compound, symmetry, functional, cell volume per atom [Å3/atom], measured
Eu2PBr, No. 166, r2SCAN, 29.1, volume 30.39 Å³/atom (diffraction)
SrMn3O4, No. 166, r²SCAN+U, 12.3, -